Calculated properties

Compound  Symmetry  System  Functional  Remark  Result  experiment
Ca₂OsInO₆  P2₁/c, #14  Al_{In} center, 1 out of 4  HSE  not the ground state; doubtful: two programs disagree under PBEsol  total magnetic moment per cell 12 Bohr magnetons  -
AgZnBi  C2/m, #12  Sb_{Zn} center, 1 out of 8  AM05  doubtful: it includes the strain energy of another functional's geometry  substitution energy 0.6 eV  -
Pt₅Zn  P4/mmm, #123  (110) slab, 9.7 Å thick film  r²SCAN  -  workfunction 5.5 eV  -
V₃Ag₂SbS₆  P31m, #157  P_{S} center (3-fold site), 1 out of 18  MACE-MPA-0 (machine-learned potential)  -  substitution energy 0.9 eV  -
Ru₅Ir  P6̄2m, #189  (101̄0) slab, 12.1 Å thick film  r²SCAN  -  DOS within ~0.2 eV of E_F 1.268 states/eV per atom  -
AuCu5Sn5Bi  P1  neutral Sn vacancy (site 1 of 5), 24-atom cell  r²SCAN  -  mean outward relaxation of the nearest neighbours around the defect 0.047 angstrom; max. displacement of host atoms 0.193 angstrom  -
Si₇C  I4̄2m, #121  (100) slab, 5.2 Å thick film  HISS  -  calculated smallest valence-to-conduction band gap at the same k-point 0.664 eV  -
BaPd₂Al  R3̄m, #166  Ga_{Al} center, 1 out of 8  vdW-DF3-opt2  -  DOS within ~0.4 eV of E_F 0.459 states/eV per atom  -
V₅CoPt₄  P4/mmm, #123  (110) slab, 7.5 Å thick film  r²SCAN  -  DOS within ~0.2 eV of E_F 1.172 states/eV per atom  -
ordered Hf₀.₂₅Zr₀.₇₅N  P4/mmm, #123  -  mBEEF  -  DOS within ~0.2 eV of E_F 0.309 states/eV per atom  -
zirconium(I) chloride  -  Cl_{Zr}× center in a sheet, 36-atom supercell  r²SCAN  -  DOS within ~0.4 eV of E_F 0.444 states/eV per atom  -
Ca₂Rh₂Sb  C2/c, #15  (010) slab, 11.3 Å thick film  r²SCAN  -  workfunction 3.4 eV  -
D022 TaPd₃  -  Sn_{Pd} center (site 2 of 2), 1 out of 27  HSE  -  DOS within ~0.4 eV of E_F 0.326 states/eV per atom  -
La₂Ni₂GeAs  P6̄m2, #187  Geᵢ× center, 24-atom cell, chemical potentials of the pure elements  r²SCAN  -  ΔE_f 0.4 eV  -
YRhAl5  P4/mmm  neutral Al-on-Y antisite, 56-atom cell, from the pure elements  r2SCAN+rVV10  doubtful  ΔE_f 3.4 eV  -
α-Ta2C  P-3m1  -  r²SCAN  -  DOS within ~0.4 eV of E_F 0.246 states/eV per atom  -
NiSeS  R3̄m, #166  -  r2SCAN+D3(BJ)  -  mean atomic volume 17 A^3/atom  -
CoNiZnGe  F4̄3m, #216  (110) slab, 6.0 Å thick film  HSE  -  calculated energy band gap 0.0 eV  -
MgYPd  P6̄2m, #189  Ag_{Mg} center, 1 out of 9  HSEsol  -  DOS within ~0.4 eV of E_F 0.600 states/eV per atom  -
germanium(II) sulfide  P6₃mc, #186  isolated sheet, thickness of 3 layers  DFT-LDA  doubtful  E_vac − E_VBM 5.5 eV  GeS (orthorhombic layered, Pnma): ionisation energy = 5.74 eV (XPS)
MnBiO₄  -  thin film exposing the (110) face, thickness ≈ 8 Å, indices referred to the ordered cell, S substituted for the outermost O  HSE03  -  maximum spin magnetic moment on a single atom 2.396 Bohr magnetons  -
ordered Sc₀.₃₇₅In₀.₁₂₅Al₀.₅N  Cm, #8  V_{Sc}× center (site 1 of 3), 32-atom cell, chemical potentials of the pure elements  GGA-PBEsol  -  ΔE_f 8.5 eV  -
HgGa₂S₂Se₂  C2, #5  V_{Ga}× center (site 2 of 2), 35-atom supercell  r²SCAN  -  mean outward relaxation of the nearest neighbours around the defect -0.461 angstrom; max. displacement of host atoms 0.928 angstrom  -
VHf₂NbC₄  P1̄, #2  -  r²SCAN  -  DOS within ~0.4 eV of E_F 0.372 states/eV per atom  -